crystal & space group & system & functional & remark & EA [eV] & measured \\
\hline
Ge4H & - & sheet, Br-terminated in place of the outermost H & DFT-r2SCAN & - & 5.4 & - \\
BiGeS4Sb & No. 160 & sheet, number of layers: 1 & rev-vdW-DF2 & doubtful & 5.2 & - \\
SSeSn & No. 11 & sheet, number of layers: 1 & revPBE+D3(BJ) & - & 5.1 & - \\
BN & - & sheet & LAK & - & 1.0 & - \\
GeS4Se4Sn3 & No. 156 & sheet, number of layers: 1 & DFT (LDA) & doubtful & 5.9 & - \\
C & No. 227 & (110)-oriented surface, 18.9 Å thick hydrogen-passivated film & r²SCAN+D3(BJ)-ATM & - & 0.6 & - \\
HfZrS4 & C2/m & sheet, 3 layers & DFT (LDA) & - & 5.6 & - \\
zinc blende AlP & No. 216 & (110)-oriented surface, 7.8 Å thick film & PBE+D3 & - & 4.3 & - \\
AlBN2 & - & (11-20) film, slab thickness ca. 8 Å, Miller indices {110} in the underlying cubic lattice, Sb substitution at the outermost Al positions & DFT-PBEsol & - & 2.7 & - \\
InSe & R3m & sheet, 1 layer & rSCAN & - & 4.3 & InSe (layered, R3m): electron affinity 4.45 eV (few layers) \\
wurtzite HgS & - & (10-10)-oriented surface, 14.4 Å thick film & DFT-HSE06 & - & 5.1 & - \\
AlGaP2 & No. 156 & (11-20)-oriented surface, 9.7 Å thick film & DFT (LDA) & - & 4.2 & - \\
As2In3P & No. 20 & (110)-oriented surface, 17.1 Å thick film & DFT (LDA) & - & 4.2 & - \\
N2OSi2 & - & (110) film, thickness ~9 Å, P replacing the outermost N atoms & LAK & - & 3.6 & - \\
O2PbSn & - & sheet & DFT-HSE06 & - & 1.9 & - \\
MoS3SeW & No. 8 & sheet, 2-layer & rev-vdW-DF2 & doubtful & 4.9 & - \\
NbO4Y & No. 13 & (001)-oriented surface, 8.0 Å thick film & DFT-PBE & - & 3.7 & - \\
AsIn & - & (110) film, thickness ~9 Å, Sb replacing the outermost As atoms & DFT-PBEsol & - & 3.9 & - \\
Mg3ZnO4 & I4/mmm & (100) surface, 6.4 Å film & DFT-PBE & - & 2.6 & - \\
rhombohedral Bi2Se3 & No. 166 & sheet, number of layers: 1 & r²SCAN+rVV10 & - & 5.0 & - \\
Bi2Sb4Se3Te6 & - & sheet & DFT-PBEsol & - & 4.6 & - \\
MgO3Zn2 & No. 156 & (11-20)-oriented surface, 4.8 Å thick film & PBE+D3(BJ) & - & 3.7 & - \\
GeO3SeSn & - & sheet & DFT-PBE & - & 4.9 & - \\
γ-BrCu & - & (110)-oriented surface, 6.1 Å thick film & PBEsol+D3(BJ) & - & 4.1 & - \\
half-Heusler BiCoZr & - & (110)-oriented surface, 11.0 Å thick film & DFT-PBE & - & 3.8 & - \\
BGaN2 & No. 156 & (11-20)-oriented surface, 7.2 Å thick film & HSE06@PBE & - & 2.8 & - \\
BaF4Sn & No. 129 & sheet, 2-layer & rev-vdW-DF2 & - & 2.3 & - \\
WZ InP & - & (10-10)-oriented surface, 7.3 Å thick film & revPBE+D3(BJ) & - & 3.8 & InP (F-43m): electron affinity 4.35 eV \\
PdSSe & No. 29 & (100)-oriented surface, 5.8 Å thick film & WC & - & 4.7 & - \\
wurtzite AlSb & - & (10-10)-oriented surface, 3.8 Å thick film & DFT-PBEsol & - & 3.4 & AlSb (zincblende, F-43m): electron affinity 3.65 eV \\
AlAsIn2Sb2 & No. 44 & (010)-oriented surface, 19.8 Å thick film & r²SCAN+D3(BJ) & - & 4.1 & - \\
HfZrC2 & R-3m & (10-10) surface, 3.8 Å film & DFT-PBE & - & 2.9 & - \\